Calculated properties

According to GGA-PBEsol, rhombohedral RuNiGe₄ [R-3m] has a density of states N(E) averaged over approximately E_F ± 0.2 eV of 0.489 states/eV per atom. According to GGA-PBEsol, cubic CoNi₃Si₈ [Pm-3m] (biaxial ε_∥ = +0.8%, (110) plane) has a theoretical density of 4.917 g cm⁻³, a ⟨d_NN⟩ of 2.314 Å, a distance from cobalt to the closest atom in its first coordination shell of 2.304 Å, a distance from cobalt to the furthest atom in its first coordination sphere of 2.315 Å and a perpendicular strain ε_⊥ along the (110) normal of -0.553 %. At the PET-OMAD-S (machine-learned potential) level, trigonal In₂GaAlO₄ [P-31m] (biaxial ε_∥ = -0.5%, (0001) plane) shows an E(ε) − E(0) of 0.698 meV per atom and a half-trace of the in-plane stress tensor (compression negative) of -1.875 GPa. According to HSEsol, MgMn2Te3 [P-3m1] has a theoretical band gap of 1.56 eV. According to PBE+U, GdAl3C3 [P63/mmc] has a magnetic moment of 1.00 μB/atom. According to r²SCAN, alpha-cesium tin iodide (-1% axial strain in the [001] direction) has an E(ε) − E(0) of 0.684 meV per atom and a uniaxial stress (+ tensile, − compressive) of -0.430 GPa. At the RPBE level, GeTiO4 [P-421m] shows a m_e* of 1.45 m₀. According to GGA-PBEsol, orthorhombic LiCu₃O₈ [Amm2] has a cell volume per atom of 10.6 A^3/atom. According to HSE06@PBE, an isolated sheet of GeBiSbTe₄ (remark: doubtful) has an E_vac − E_VBM of 5.45 eV. At the WC level, cubic SRO [Pm-3m] shows a cell volume per atom of 12.1 A^3/atom. Experimentally, SrRuO3 (Pnma) has a volume of 12.08 Å³/atom (diffraction). At the optB88-vdW level, W2V2SeTe7 [Pm] (on the lattice of W2Mo2SeTe7) shows a density of states N(E) averaged over approximately E_F ± 0.4 eV of 0.553 states/eV per atom. According to Stillinger-Weber (force field), rhombohedral CdZnSeTe [R3m] (+1.5% axial strain in the [1-100] direction) has a cell volume per atom of 28.3 A^3/atom. At the GGA-PBEsol level, tetragonal InGaN₂ [P-4m2] shows a cell volume per atom of 13.5 A^3/atom. At the GGA-PBE level, hexagonal SiGe [P-6m2] shows a K_0 of 74 GPa. According to GGA-PBEsol, tetragonal Sr₂TiNbO₆ [P4/mmm] (using the Sr₂ZrNbO₆ cell parameters) has a density of states N(E) averaged over approximately E_F ± 0.2 eV of 0.224 states/eV per atom. According to r²SCAN, PbAl2TiO6 [P4/mmm] (on the lattice of PbAl2HfO6) has a theoretical direct gap E_g,dir of 1.111 eV. According to GW (G0W0@PBEsol), cubic In₃AlP₄ [P-43m] (biaxial ε_∥ = +1.2%, (001) plane) has a theoretical direct gap E_g,dir of 1.575 eV. In the lab, In3AlP4 (alloy, P63mc) shows a band gap of 2.05 eV (nanostructure, 300 K, cathodoluminescence). At the PET-MAD-S 1.6 (machine-learned potential) level, HgZnSeTe [R3m] shows a C44 of 16.67 GPa, a Voigt-Reuss-Hill Poisson ratio ν_VRH of 0.332, an aggregate compressional wave velocity V_P of 3.179 km/s, a S-wave velocity of the polycrystalline material of 1.595 km/s and a Debye temperature from elastic constants of 173.6 K. According to revPBE, Sr2ZrHfO6 [P4/mmm] (at 8 GPa) (remark: doubtful) has a hole eff. mass (directional harmonic avg.) of 1.230 m₀. According to GGA-PBEsol, orthorhombic WTiO₄ [Pnc2] (-2.4% axial strain in the [100] direction) has a theoretical band gap of 0.00 eV. According to GGA-PBEsol, orthorhombic manganese arsenide [Pnma] (biaxial ε_∥ = -1.5%, (001) plane) has a magnetic moment of 0.78 μB/atom. In experiments on unstrained MnAs (P63/mmc), the saturation moment per atom is 1.65 μB (0 K, absolute saturation). At the GGA-PBE level, orthorhombic TiSO₅ [Pnma] (biaxial ε_∥ = +1.6%, (001) plane) (remark: doubtful) shows a m_e* of 1.03 m₀. According to r2SCAN+rVV10, trigonal Cd₂Zn₂S₃Se [P3m1] (biaxial ε_∥ = +0.5%, (0001) plane) has an E(ε) − E(0) of 0.399 meV per atom and a half-trace of the in-plane stress tensor (compression negative) of 0.552 GPa. At the GGA-PBEsol level, monoclinic MgScGaSnN₄ [Pm] (biaxial ε_∥ = +1.2%, (100) plane) shows a cell volume per atom of 13.5 A^3/atom. According to WC, roquesite (copper indium sulfide) (+1.5% axial strain in the [110] direction) has an E(ε) − E(0) of 1.023 meV per atom and a uniaxial stress (+ tensile, − compressive) of 1.032 GPa. According to HSE03, monoclinic GeSi₂O₆ [C2] has a theoretical band gap of 6.50 eV. According to GFN1-xTB (tight binding), trigonal SnSiGe₂ [P3m1] (+2.4% axial strain in the [1-100] direction) has a cell volume per atom of 25.7 A^3/atom. According to GGA-PBEsol, CsCl-type LaZn has a formation energy of -0.28 eV atom⁻¹. As measured, it has a formation enthalpy of -59.99 kJ/mol (powder, 298 K, solution calorimetry in liquid tin). According to PW91, tetragonal Ruddlesden-Popper Sr₃Hf₂O₇ has a m_e* of 0.49 m₀. At the GGA-PBEsol level, rhombohedral Hf₃Ti₃N₄ [R32] shows a cell volume per atom of 12.3 A^3/atom. At the GGA-PBE level, tetragonal Ti₆MgAlC₂ [P4/mmm] shows a density of states N(E) averaged over approximately E_F ± 0.2 eV of 0.578 states/eV per atom. According to r²SCAN, NiAs-type manganese selenide (+3% biaxial strain parallel to (0001), zero out-of-plane strain) has a theoretical band gap of 1.33 eV. In experiments on unstrained MnSe (NaCl type, Fm-3m), the band gap is 2.5 eV.